First-principles data

| crystal | symmetry | case | functional | remark | result | expt. |
|---|---|---|---|---|---|---|
| yttrium molybdenum oxide (Y₅Mo₂O₁₂) | C2/m, No. 12 | ε_[100] = +3%, uniaxial | PBEsol | - | V/N 13.1 Å³/atom | unstrained Y5Mo2O12 (C2/m): volume 13.10 Å³/atom (diffraction) |
| Lu₄AlSiNO₈ | P2₁/c, No. 14 | - | HSE06 | doubtful | hole effective mass (harmonic mean over directions) 3.748 m_0 | - |
| ordered Mg₀.₂₅Hg₀.₇₅S₀.₆₂₅Se₀.₃₇₅ | P3m1, No. 156 | - | r2SCAN | doubtful | E_f -0.54 eV per atom | - |
| Cu₃AsSe₄ | Pc, No. 7 | - | PBEsol | - | D(E) averaged from about 0.4 eV below to about 0.4 eV above EF 0.575 states/eV per atom; energy relative to the ordered I4̄2m structure 37.76 meV atom⁻¹ | - |
| Rb₂MoOCl₅ | I4mm, No. 107 | +2% equibiaxial strain in (110), other strain components zero | PBEsol | - | maximum local spin moment 0.809 μ_B; E(ε) − E(0) 1.371 meV atom⁻¹; mean in-plane stress (negative in compression) 0.501 GPa | - |
| Ni2PtAl3 | P3m1 | - | r2SCAN | - | ρ 8.124 g/cc; mean nearest-neighbour (NN) spacing 2.466 Å; a-axis lattice constant 2.771 Å; c-axis lattice parameter 12.10 Å; average distance from the Pt site to its 12 nearest neighbors 2.707 Å | - |
| AlB₃N₂P₂ | Pmm2, No. 25 | - | HSE06 | - | calculated band gap Eg 0.00 eV | - |
| Ta₂VS₂Se₄ | P3m1, No. 156 | - | mBEEF | doubtful: it includes the strain energy of another functional's geometry | E_f -0.77 eV per atom | - |
| CaCoS₂O₈ | C2/m, No. 12 | - | HSE06 | - | V/N 12.5 Å³/atom | - |
| Ba3Bi2O7 | I4/mmm | +3% biaxial strain in the (001) plane | HSE06 | - | calculated band gap Eg 0.00 eV | - |
| Ni2Cu | P-3m1 | - | AM05 | - | V/N 10.6 Å³/atom | - |
| BaAg₂SnSSe₃ | Cm, No. 8 | - | r2SCAN | - | V/N 27.5 Å³/atom | - |
| Hf-Rh-Pt-Al compound Hf₃Rh₂PtAl₃ | P6̄2m, No. 189 | - | SevenNet-0 (machine-learned potential) | doubtful: it relaxed to a cell whose proportions differ from the given one's by over 8%; without LO-TO splitting | highest-frequency Γ mode without LO–TO splitting 286 cm⁻¹ | - |
| LiBa₂O₆I | Fm3̄m, No. 225 | - | BEEF-vdW | - | V/N 14.2 Å³/atom | - |
| C₂₈H₁₂F₄N₄O₂S₂ | P1̄, No. 2 | pressure: 1 GPa | r2SCAN+D3(BJ) | - | V/N 10.3 Å³/atom | C28H12F4N4O2S2 (P-1) at ambient pressure: volume 11.58 Å³/atom (298 K, diffraction) |
| Ag2S | Cmcm | - | OFR2 | - | V/N 19.6 Å³/atom | Ag2S (P21/c): volume 17.97 Å³/atom (diffraction) |